Q: What does HSEsol give for monoclinic MoO₂ [P2₁/c]?
A: The lattice parameter along the a axis is 5.485 Å, the cell parameter along the b axis is 4.830 Å, the lattice parameter c is 5.584 Å and the angle between the a and c axes is 120.04 degrees.
As measured, it has a = 4.86, c = 2.79 Å (distorted rutile, rutile-type tetragonal cell of distorted structure, on the paper's own axes).

Q: What does PBE+D3 give for Lu₅In₃ [P6₃/mcm]?
A: The lattice parameter along the a axis is 8.790 Å and the lattice parameter c is 6.272 Å.

Q: What does DFT-r2SCAN give for KCu₃S₂ [C2/m]?
A: The lattice parameter along the a axis is 14.512 Å, the cell parameter along the b axis is 3.868 Å, the lattice parameter c is 8.241 Å and the angle between the a and c axes is 113.11 degrees.
When it is measured, a = 14.773, b = 3.946, c = 8.182 Å (single crystal, X-ray diffraction, on the paper's own axes).

Q: What does MS2 give for KSb [P2₁/c]?
A: The lattice parameter along the a axis is 7.263 Å, the cell parameter along the b axis is 6.961 Å, the lattice parameter c is 13.498 Å and the angle between the a and c axes is 115.54 degrees.
Experiment gives KSb (P21/c) a = 7.156, b = 6.917, c = 13.355 Å (diffraction, on the paper's own axes).

Task: estimate the rVV10 result for Gd₄GaSbS₉ [Aea2].
Answer: lattice parameter along the a axis 13.721 Å, cell parameter along the b axis 14.061 Å and lattice parameter c 14.258 Å
Experimentally, it has a = 13.573, b = 13.896, c = 14.098 Å (293 K, diffraction, on the paper's own axes).

Q: What does BEEF-vdW give for AlN?
A: The lattice parameter along the a axis is 3.130 Å and the lattice parameter c is 5.020 Å.
Measurements on it find a = 3.11, c = 4.98 Å (2H).

Q: What does OFR2 give for alpha-SnSe?
A: The lattice parameter along the a axis is 11.438 Å, the cell parameter along the b axis is 4.112 Å and the lattice parameter c is 4.510 Å.
In the lab, it shows a = 11.48 Å (orthorhombic Pnma, Pnma setting, powder X-ray diffraction, on the paper's own axes).

Q: What does SCAN give for CsLu₇S₁₁ [Cmce]?
A: The lattice parameter along the a axis is 15.222 Å, the cell parameter along the b axis is 13.306 Å and the lattice parameter c is 18.718 Å.
Experiment gives it a = 15.228, b = 13.357, c = 18.777 Å (293 K, diffraction, on the paper's own axes).

Q: What does B3LYP give for θ-CuAl₂?
A: The lattice parameter along the a axis is 6.153 Å and the lattice parameter c is 4.817 Å.
Experimentally, it has a = 6.064, c = 4.874 Å (C16, Kossel technique).

Task: estimate the DFT-PBE result for Mg₃(BO₃)₂ [Pnnm].
Answer: lattice parameter along the a axis 4.540 Å, cell parameter along the b axis 5.461 Å and lattice parameter c 8.507 Å
In the lab, Mg3(BO3)2 (Pnnm) shows a = 4.497, b = 5.398, c = 8.416 Å (diffraction, on the paper's own axes).

Q: What does HSEsol give for PbCu₂O₂ [C2/c]?
A: The lattice parameter along the a axis is 8.129 Å, the cell parameter along the b axis is 8.276 Å, the lattice parameter c is 5.942 Å and the angle between the a and c axes is 132.61 degrees.
In experiments on it, a = 8.223, b = 8.289, c = 6.015 Å (diffraction, on the paper's own axes).

Task: estimate the r2SCAN0 result for Ba₅In₄Te₄S₇ [Imm2].
Answer: lattice parameter along the a axis 4.397 Å, cell parameter along the b axis 39.361 Å and lattice parameter c 7.409 Å
Experimentally, it has a = 4.376, b = 39.11, c = 7.345 Å (293 K, diffraction, on the paper's own axes).

Task: estimate the rev-vdW-DF2 result for B32 LiIn.
Answer: lattice parameter along the a axis 6.847 Å
When it is measured, a = 6.781 Å (NaTl type, powder, 200 K, X-ray Guinier diffraction).

Task: estimate the B3LYP result for C40 VSi2 [P6422].
Answer: lattice parameter along the a axis 4.584 Å and lattice parameter c 6.349 Å
When it is measured, a = 4.57, c = 6.37 Å (experimental value quoted from Chu et al. 1996).

Task: estimate the revTPSS result for NdB₆ [Pm-3m].
Answer: lattice parameter along the a axis 4.113 Å
Measurements on NdB6 (Pm-3m) find a = 4.128 Å (cubic).

Task: estimate the r2SCAN+D3 result for CrB-type NiB.
Answer: lattice parameter along the a axis 2.899 Å, cell parameter along the b axis 7.285 Å and lattice parameter c 2.952 Å
Experiment gives NiB (Cmcm) a = 2.925, b = 7.396, c = 2.966 Å (diffraction, on the paper's own axes).

Task: estimate the vdW-DF3-opt2 result for 2-MnP₄.
Answer: lattice parameter along the a axis 5.103 Å, cell parameter along the b axis 5.817 Å, lattice parameter c 5.850 Å, unit cell angle ∠(b, c) 107.29 degrees, angle between the a and c axes 115.92 degrees and unit cell angle ∠(a, b) 93.91 degrees
In experiments on MnP4 (P-1), a = 5.861, b = 5.104, c = 5.836 Å (diffraction, on the paper's own axes).

Q: What does vdW-DF-cx give for hcp Co [P63/mmc]?
A: The lattice parameter along the a axis is 2.463 Å and the lattice parameter c is 3.977 Å.
Measurements on Co (P63/mmc) find a = 2.51, c = 4.09 Å (hcp, 298 K).

Task: estimate the r2SCANh result for Ni2NbSn [Fm-3m].
Answer: lattice parameter along the a axis 6.130 Å
In the lab, it shows a = 6.179 Å (diffraction).

Q: What does HSEsol give for double perovskite Sr₂InNbO₆ [P2₁/c]?
A: The lattice parameter along the a axis is 5.672 Å, the cell parameter along the b axis is 5.714 Å, the lattice parameter c is 9.840 Å and the angle between the a and c axes is 125.27 degrees.
Measurements on it find a = 5.735, b = 5.742 Å (neutron powder diffraction, on the paper's own axes).

Task: estimate the r2SCAN+D3 result for Na₂SO₄-V.
Answer: lattice parameter along the a axis 5.818 Å, cell parameter along the b axis 9.634 Å and lattice parameter c 12.203 Å
Experimentally, Na2SO4 (Fddd) has a = 5.86 Å (oF56, on the paper's own axes).

Q: What does revPBE+D3 give for chalcopyrite MgSiP2 [I-42d]?
A: The lattice parameter along the a axis is 5.719 Å and the lattice parameter c is 9.769 Å.
When it is measured, a = 5.72, c = 10.11 Å.

Task: estimate the revPBE result for K2Ce(PO4)2 [I41/amd].
Answer: lattice parameter along the a axis 6.983 Å and lattice parameter c 18.103 Å
As measured, it has a = 7.032, c = 16.68 Å (diffraction).

Q: What does HSE06+D3 give for B2 TmAu?
A: The lattice parameter along the a axis is 3.473 Å.
Measurements on it find a = 3.52 Å (diffraction).